Computed values

Q: What does DFT (PBEsol) give for PtRb2S2 [Immm]?
A: The frequency of the lowest Γ-point optical mode (negative values denote imaginary frequencies) is 59.84 cm⁻¹.

Task: estimate the GW (G₀W₀@HSE06) result for CaGeO3 perovskite [Pnma].
Answer: computed Eg^dir 5.048 eV

Task: estimate the DFT (PBEsol) result for ordered Mg0.4Zn0.6O [I4/mmm] (biaxial ε∥ = +3%, (001) plane) (remark: doubtful: two programs disagree under PBEsol).
Answer: κl,avg (300 K) 7.137 W/m-K, κL perpendicular to c at room temperature 7.172 W/m-K and average lattice thermal conductivity of the isotopically pure crystal at room temperature 7.184 W/m-K

Task: estimate the DFT (PBEsol) result for PbS2Te2Zn3 [R3m] (in the CdZn3S2Te2 lattice).
Answer: computed Eg 0.51 eV

Q: What does PET-MAD-S 1.6 (machine-learned potential) give for GaKTe2 [I-42d]?
A: The cell volume per atom is 36.2 Å³ per atom.

Q: What does DFT (PBEsol) give for RhNiCuAl3 [Amm2] (remark: without LO-TO splitting)?
A: The top zone-centre optical mode is 377 cm⁻¹.

Q: What does optB88-vdW give for SeTa2 [P4/nmm] (+0.8% [100] uniaxial strain)?
A: The cell volume per atom is 19.5 Å³ per atom.
In experiments on unstrained SeTa2 (P4/nmm), the volume is 18.67 Å³/atom (diffraction).

Task: estimate the DFT (r2SCAN) result for Ga5RuY [P4/mmm].
Answer: cell volume per atom 18.0 Å³ per atom

Q: What does DFT (LDA) give for BCo3Zr [Pm-3m] (remark: without LO-TO splitting)?
A: The top zone-centre optical mode is 718 cm⁻¹.

Task: estimate the DFT (PBEsol) result for strontium gallium tantalate [I4/m].
Answer: cell volume per atom 12.2 Å³ per atom
As measured, it has a volume of 12.27 Å³/atom (298 K, diffraction).

Q: What does WC give for Ba4HIN2 [R-3m]?
A: The computed Eg is 1.08 eV.

Q: What does DFT (PBEsol) give for ScRhNiCd [F-43m]?
A: The mean density of states in a window of roughly ±0.2 eV centred on EF is 0.589 states/eV per atom and the mean Fermi velocity ⟨vF⟩ is 3.537 10⁵ m/s.

Q: What does DFT (r2SCAN) give for Mo4SnGeC2 [P-6m2]?
A: The formation energy per atom is -0.05 eV atom⁻¹.

Task: estimate the hybrid DFT (HSE06) result for WGeSi [P4/mmm].
Answer: computed Eg 0.00 eV

Task: estimate the HISS result for Bi2CeLi3 [P-3m1].
Answer: computed Eg 0.38 eV

Q: What does DFT (PBEsol) give for hexagonal iron germanide [P6/mmm] (+3% (10-10) biaxial strain, out-of-plane dimension fixed)?
A: The total magnetic moment per atom is 0.69 μB/atom.
Measurements on unstrained FeGe (cubic B20, P213) find a saturation moment per atom of 0.5 μB.

Task: estimate the vdW-DF3-opt1 result for AsGeRu2Sr [I4mm].
Answer: cell volume per atom 18.9 Å³ per atom

Q: What does DFT (r2SCAN) give for Cd2MgSeTe2 [Cm]?
A: The effective mass of electrons is 0.14 m0.

Task: estimate the DFT (PBEsol) result for Ti6O [P-31m] (remark: without LO-TO splitting).
Answer: top zone-centre optical mode 517 cm⁻¹

Task: estimate the DFT (LDA) result for AlHfInY [P4mm] (remark: doubtful).
Answer: mean Fermi velocity ⟨vF⟩ 3.215 10⁵ m/s

Q: What does PBEsol+DMFT give for half-Heusler GePtTi (at a pressure of 6 GPa)?
A: The computed Eg is 0.90 eV.

Q: What does PET-OMat-S (machine-learned potential) give for Al3Y4Zn [P4/mmm]?
A: The elastic modulus C44 is 64.30 GPa, the Hill-averaged Poisson ratio is 0.271, the speed of sound (longitudinal, polycrystalline) is 4.899 km/s, the S-wave velocity of the polycrystalline material is 2.746 km/s and the elastic-constant Debye temperature TD is 318.7 K.

Task: estimate the PET-MAD-S 1.6 (machine-learned potential) result for PtSc3Si2Zn3 [P-62m] (remark: without LO-TO splitting).
Answer: top zone-centre optical mode 313 cm⁻¹

Task: estimate the DFT (PBEsol) result for Ba2CuGe6Ni [Amm2].
Answer: cell volume per atom 20.1 Å³ per atom